First-principles data

Compound	Space group	System	experimental value	Method	Volume [Å³ per atom]
NaHTe	P21/m, monoclinic	-	-	DFT-PBEsol	23
RbInO2	R-3m	-1.5% uniaxial strain along [0001]	-	DFT (LDA)	15
Cu2ZnGeTe3S	Cm	+2.4% uniaxial strain along [010]	-	DFT-r2SCAN	25
V4GaC2P	P-6m2	-	-	r²SCAN+D3(BJ)-ATM	11
HfN	P-62m, hexagonal	-	HfN (Fm-3m): volume = 11.53 Å³/atom (diffraction)	DFT (LDA)	12
GaAl3N4	C2/m	-0.5% biaxial strain in the (001) plane	-	DFT-r2SCAN	8
CdZn3Se3Te	P3m1, trigonal	+0.75% [11-20] uniaxial strain	-	WC	25
K2CdSnS4	I-4, tetragonal	at 2 GPa	-	DFT (LDA)	25
Ru6AlSi	P4/mmm, tetragonal	-	-	optB88-vdW	14
ZrNbCN	P21/m, monoclinic	-	-	DFT-HSE06	12
Ta2W4Nb	R-3m, rhombohedral	-	-	PET-MAD-S 1.6 (machine-learned potential)	17
Pb4ZnS3Se2	I4mm, tetragonal	-	-	vdW-DF3-opt1	25
Cs2Te5	C2/m, monoclinic	-	-	DFT (LDA)	38
YWO4	Cmmm, orthorhombic	-	-	DFT-r2SCAN	13
Mn2FeNi	Pmm2, orthorhombic	at 6 GPa	-	MEAM (force field)	12
Cd2Fe3Si	R-3m, rhombohedral	-	-	DFT-r2SCAN	15
AgBO2	C2/m, monoclinic	-	-	r²SCAN+rVV10	12
CuInSiGeO6	R3, rhombohedral	-	-	SG4	9
Mg2La2Ag2Si3Ge	C2	-	-	DFT-PBEsol	20
Ba2N2Br	C2/c	-1.6% uniaxial strain along [100]	-	PET-MAD-S 1.6 (machine-learned potential)	25
Be2PN3	Cmc21, orthorhombic	at 5 GPa	-	MACE-MPA-0 (machine-learned potential)	8
Te	R-3, rhombohedral	at 1.5 GPa	Te (P3121) at ambient pressure: volume = 33.94 Å³/atom (diffraction)	PET-OMAD-S (machine-learned potential)	31
fluorite-type CoSi2	Fm-3m	+2% biaxial strain in the (001) plane	unstrained CoSi2 (Fm-3m): volume = 12.87 Å³/atom (diffraction)	GFN1-xTB (tight binding)	14
TlNbO3	R3m, rhombohedral	-	-	DFT-HSE06	14